DFT results

compound	space group	system	functional	volume per atom [Å3/atom]	measured
cesium cerium iodide Cs2CeI6	P-3m1	-	r²SCAN	47.9	-
yttrium indium oxide Y6In3O2	I4/mmm	+1.6% (001) biaxial strain	r²SCAN	25.1	-
zirconium tantalum carbide ZrTa3C4	Pm-3m	-	r²SCAN	11.5	-
Nb3Al2Mo4	P-3m1	-3% uniaxial strain along [1-100]	PET-MAD-S 1.6 (machine-learned potential)	16.1	-
rhombohedral sulphur	R-3	-1.5% (11-20) biaxial strain	HSE06+D3	25.4	unstrained S (R-3): volume = 24.10 Å³/atom (diffraction)
MoIr2Co intermetallic	Cmcm	+0.75% (001) biaxial strain	SG4	13.4	-
CsLiHgF6	P312	-	r²SCAN	18.6	-
scandium aluminum oxide Sc3AlO	Pm-3m	-	MACE-MPA-0 (machine-learned potential)	17.0	-
MoReS3Se	P3m1	-	rev-vdW-DF2	18.5	-
CO2	Pa-3	at 4 GPa	r2SCAN+D3(BJ)	11.4	CO2 (Pa-3) at ambient pressure: volume = 14.82 Å³/atom (150 K, diffraction)
RuNiCu3Al5	P4mm	-	BEEF-vdW	13.3	-
CoNi3Cu2 intermetallic	P-3m1	-	HSEsol	11.1	-
LiMnBiO	Pmma	-	r²SCAN	17.6	-
SrLaVO4	Cmcm	-	GGA-PBEsol	13.1	-
CrV2CN2	Fmmm	-0.5% (001) biaxial strain	MACE-MPA-0 (machine-learned potential)	8.5	-
RhRu5 intermetallic	Cmmm	-	PET-OMat-S (machine-learned potential)	13.8	-
MnFe4Co2Pd intermetallic	I4/mmm	-	GGA-PBEsol	11.8	-
Ni2CoSn	F-43m	-	r²SCAN	12.9	-
Sr2Os4GeP3	Amm2	at p = 6 GPa	CHGNet 0.3.0 (machine-learned potential)	17.2	-
EuCa6 intermetallic	R-3	-1.2% (0001) biaxial strain	PET-OMat-S (machine-learned potential)	41.2	-
NaAgTa2N4	P1	-	PET-OMAD-S (machine-learned potential)	14.8	-
MgLaAgPb2	I-4m2	-	r²SCAN	27.2	-
C10H8Cl2AgI2N2	P-1	-1.2% (001) biaxial strain	HSE06+D3(BJ)	13.3	-
KLi2LaCl6	R3	-	r²SCAN	24.8	-
NaLiInSbS4	P2/m	-	r²SCAN	20.7	-
O3-NaScO2	R-3m	-	GGA-PBEsol	11.6	volume = 11.77 Å³/atom (diffraction)
NiWSe4	P2/c	+1.5% uniaxial strain along [100]	r2SCAN+rVV10	19.0	-
ZnInPO	Pmc21	-2.25% uniaxial strain along [100]	GGA-PBEsol	17.5	-
GeCO4	I-4	-	GGA-PBEsol	11.0	-
Ti3Ru4Pt2Al3 intermetallic	P-3m1	-	GGA-PBEsol	14.0	-
Na4HF3	Pm-3m	-	GGA-PBEsol	12.6	-
Hf2WC2N	Imm2	-	r2SCAN+SOC	11.5	-